Computed values

monoclinic Ba2Bi2O2Se3 (C2/m) by HSE → calculated minimum direct band gap 1.93 eV
Mg2SiO4 (Fd-3m) by DD-r2SCANH → calculated band-gap energy 9.19 eV; vs observed: Mg2SiO4 (forsterite, Pnma): band gap = 7.8 eV
CuCl2 (C2/c) by r2SCAN+rVV10 → calculated band-gap energy 0.71 eV
monoclinic Mg(ClO4)2·4H2O (C2/m) by DD-r2SCANH → calculated band-gap energy 10.81 eV
orthorhombic WMnFeB2 (Imm2) by r²SCAN → net spin moment 0.00 μB per atom
monoclinic K2MgHfS4 (P2/m) by HSE → calculated minimum direct band gap 2.31 eV
monoclinic Na2NiRhO6 (C2/c) by r2SCAN+U → net spin moment 0.00 μB per atom
UVN3 (Pnma) by r²SCAN → formation enthalpy -1.34 eV atom⁻¹
Rb2AgAu (Fm-3m) by r²SCAN → density 5.49 g cm⁻³, E_coh 2.02 eV atom⁻¹, N(EF) 0.04 per eV per atom
orthorhombic CaPbLu2O5 (Cmcm) by GGA-PBEsol → average volume per atom 14.2 Å3/atom
Cs2MgSi4 (I222) by HSE → calculated minimum direct band gap 2.13 eV
orthorhombic YPaPt2 (Pmma) by r²SCAN → average volume per atom 22.2 Å3/atom
orthorhombic Zr2Br3Cl3 (Pmmn) by r2SCAN+rVV10 → formation enthalpy -1.85 eV atom⁻¹
monoclinic Li9Fe5O14 (C2/m), double counting: following, kelvin: 600 by PBEsol+DMFT at 600 K, paramagnetic → DMFT band gap in the paramagnetic phase 0.0 eV, largest PM-state long-lived site magnetic moment along one axis calculated with DMFT 4.6 μB, largest equal-time local moment along one axis in DMFT 4.66 μB
UNi2 (P6/mmm) by r²SCAN → density 13.40 g cm⁻³, E_coh 5.05 eV atom⁻¹, N(EF) 0.553 per eV per atom; vs observed: UNi2 (C14, P63/mmc): density = 13.46 g/cm³
WO3 (Fd-3m) by r²SCAN → net spin moment 0.00 μB per atom
CaGa2P2 (P63/mmc) by HSE → calculated band-gap energy 0.79 eV
BaZr2F10 (C2/c) by a learned potential, on a structure that the potential relaxed and DFT didn't → volume of the MLFF-optimized structure without DFT optimization 19.45 Å3/atom, MLFF formation energy E_form of the MLFF-optimised structure without DFT re-optimisation -4.007 eV atom⁻¹, machine-learned force field energy above the hull of competing phases (MLFF-optimised geometry, not optimised by DFT) 67 meV/atom
tetragonal AgBe2BS4 (I-42m) by HSEsol → formation enthalpy -0.76 eV atom⁻¹
orthorhombic K2HgCdP2 (Ibam) by r2SCAN+rVV10 → density 4.93 g cm⁻³, formation energy ΔEcp relative to the most competing phases 86 meV/atom, E_coh 2.20 eV atom⁻¹
orthorhombic Li7Rh2Ga (Imma) by r²SCAN → average volume per atom 14.3 Å3/atom
monoclinic LiAgV2O6 (C2), treated as non-magnetic by r²SCAN → average volume per atom 13.3 Å3/atom
hexagonal CsGdO2 (P6_3/mmc) by r²SCAN → density 7.01 g cm⁻³, formation energy ΔEcp relative to the most competing phases -50 meV/atom, E_coh 5.41 eV atom⁻¹
SbF3 (R-3) by HSE06+D3 → calculated band-gap energy 6.16 eV; vs observed: SbF3 (Ama2): optical gap = 4.3 eV (UV-vis-NIR absorption edge)